DFT results

Compound  Symmetry  Functional  Computed band gap [eV]  experiment
ThHf2O6  Pbcn  HSE06  6.56  -
keatite (SiO2)  P43212  HSE06  7.57  SiO2 (phase not stated): band gap 9.1 eV (298 K)
ceria (CeO2)  -  HSE06  3.52  band gap 3.2 eV (fluorite, single crystal, UV-visible absorption)
SnIrBr5  P21, #4  HSE06  2.93  -
SrCa2O2(O2)  P4/nmm  HSE06  4.50  -
ordered Na0.5Li0.5BiTeSe  R-3m, #166  r²SCAN+rVV10  1.47  -
LiTcO4  P-1, #2  HSE06  4.79  -
Bi2GaZrVO9  Cm, #8  HSE06  2.72  -